First-principles data

Formula, Space group, expt., Method, Formation energy per atom [eV/atom]
BaHo2CuO5, Pnma, -, BLYP, -2.81
Cs2Ba3(P2O7)2, P2_12_12_1, -, BEEF-vdW, -2.67
RbTbSe2, R-3m, -, PBE, -1.75
KAg11V4O16, Pbca, -, revPBE, -1.13
LaRu4P12, Im-3, -, r²SCAN, -0.77
Ce3Pd3Bi4, I-43d, -, PBEsol, -0.79
zirconium triselenide (ZrSe3), P2_1/m, -, vdW-DF-cx, -1.10
UAl3, Pm-3m, formation enthalpy -27.3 kcal/mol (298 K), r2SCAN0, -0.65
BaGd2CuO5, Pnma, -, revPBE+D3, -2.64
cubic scandium mononitride, -, "formation enthalpy -75 kcal/mol, or -1.63 eV/atom (298 K)", optB88-vdW, -2.19
aluminium hydride (AlH3), R-3c, "formation enthalpy -11.4 kJ/mol (powder, calorimetry)", RPBE, 0.06
alunite (KAl3(SO4)2(OH)6), -, "formation enthalpy -5170 kJ/mol (alunite, 298 K)", BEEF-vdW, -1.80
D8₈ Mn5Si3, -, formation enthalpy -242 kJ/mol (298 K), r2SCANh, -0.23
α-beryllia, -, formation enthalpy -608 kJ/mol (298 K), SCAN, -3.03
orthoferrite YFeO3, -, -, rVV10, -2.63
YNiC2, Amm2, -, PBE+D3, -0.38